1. hafnium pentatelluride, two-dimensional crystal, ε_biax = +3% in plane: DFT (PBE) E(ε) − E(0) 15.41 meV per atom, mean in-plane stress (σ_xx + σ_yy)/2 (negative in compression) 1.813 N/m
2. trigonal HfSSe (P3m1, No. 156): GW (G0W0 from PBE) calculated bandgap energy 1.3 eV
3. Ga4Te2SeS (P3m1): PBE+D3(BJ) a 3.894 Å, unit-cell parameter c 16.11 Å, mass per unit volume 5.062 g/cm3, ⟨d_NN⟩ 2.497 Å
4. orthorhombic hafnium titanate (P2₁2₁2, No. 18): r2SCAN0 calculated E_g^dir 5.474 eV
5. hexagonal HfMoS₄ (P6̄m2, No. 187): r2SCAN+D3(BJ) stiffness matrix element C33 46.69 GPa, stiffness matrix element C44 9.08 GPa, Poisson's ratio ν_H in the Hill approximation 0.274
6. trigonal Mo₂RuSi₆ (P3̄m1, No. 164): rSCAN density of states within about 0.2 eV of the Fermi energy 0.519 states/eV per atom
7. tetragonal Ti₂ZrBa₃O₉ (P4/mmm, No. 123), under biaxial strain of +1% in the (001) plane, other dimensions fixed: PET-MAD-S 1.6 (machine-learned potential) E(ε) − E(0) 3.239 meV per atom, ⟨σ_∥⟩ (tension positive) 3.752 GPa
8. orthorhombic Hf₂Ca₂SiCl₅ (Immm, No. 71): vdW-DF2 calculated bandgap energy 0.0 eV
9. WMo2S4Se2 (Cm), +0.75% uniaxial strain along [010]: PBE+D3(BJ) longest Mo–X distance (X = first-shell neighbor) 2.536 Å, avg. transverse strain ε_T -0.164 %
10. trigonal selenium (P3₂21, No. 154): PBE+D3(BJ) calculated E_g^dir 0.476 eV [observed: smallest direct gap = 1.95 eV (at an unstated temperature)]
11. Sr3SnTi2O9 (Cmmm): PBE+U hole conductivity effective mass (directional harmonic mean) 1.176 m₀
12. ZrHfH4 (C2/m): MACE-MPA-0 (machine-learned potential) (remark: doubtful: it relaxed to a cell whose proportions differ from the given one's by over 8%) lowest optical phonon frequency at Γ (imaginary shown as negative) 84.04 1/cm
13. cubic perovskite calcium hafnate, 9 GPa: DFT (PBEsol) a 4.001 Å, mass per unit volume 6.912 g/cm3, ⟨d_NN⟩ 2.166 Å, shortest O nearest-neighbour distance 2.000 Å, longest O–X distance (X = first-shell neighbor) 2.000 Å, (V − V_0)/V_0 -4.465 %
14. CrMoAl8 (C2/m): DFT (PBEsol) net magnetic moment μ 0.1 μB/atom
15. Ba2O3 (I41md): DFT (PBEsol) calculated E_g^dir 3.264 eV
16. Ge₂P₂Te, two-dimensional crystal: MACE-MPA-0 (machine-learned potential) lowest optical phonon frequency at Γ (imaginary shown as negative) 18.94 1/cm
17. hexagonal TlScS₂ (P6₃/mmc, No. 194), -1.2% equibiaxial strain in (101̄0): PET-OMat-S (machine-learned potential) E(ε) − E(0) 2.257 meV per atom, ⟨σ_∥⟩ (tension positive) -1.287 GPa
18. In6P4AsSb (Cm): PBE+D4 (remark: doubtful: it includes the strain energy of another functional's geometry) formation energy -0.1 eV per atom
19. hexagonal ZnHgTe₂ (P6₃mc, No. 186): WC calculated bandgap energy 0.0 eV
20. rhombohedral NiRuGe₄ (R3̄m, No. 166), +2% equibiaxial strain in (112̄0): SevenNet-0 (machine-learned potential) E(ε) − E(0) 3.138 meV per atom, ⟨σ_∥⟩ (tension positive) 1.333 GPa
21. rhombohedral Be₂KBO₃F₂ (R32, No. 155): DFT (PBEsol) volume 12 A^3/atom [observed: volume = 11.78 Å³/atom (diffraction)]
22. rhombohedral AlInSb₂ (R3m, No. 160), -3% strain applied along the [0001] axis: DFT (PBE) E(ε) − E(0) 7.030 meV per atom, σ (uniaxial, tension positive) -2.232 GPa
23. trigonal Mg₂HgSeTe₂ (P3m1, No. 156), +1.2% equibiaxial strain in (0001): r2SCAN meta-GGA calculated E_g^dir 0.930 eV
24. rhombohedral Al₂Nb₅C₃ (R3̄m, No. 166), +0.75% equibiaxial strain in (0001): DFT (PBEsol) out-of-plane strain normal to (0001) -0.572 %